First-principles data

ScHf3, (0001) thin film, thickness ~10 Å, Ta replacing the outermost Hf atoms
functional: GGA-PBE
work function: 3.79 eV

rock-salt PbTe (space group Fm-3m)
functional: GGA-PBEsol
volume: 33.2 Å³/atom
measured: volume 33.90 Å³/atom (diffraction)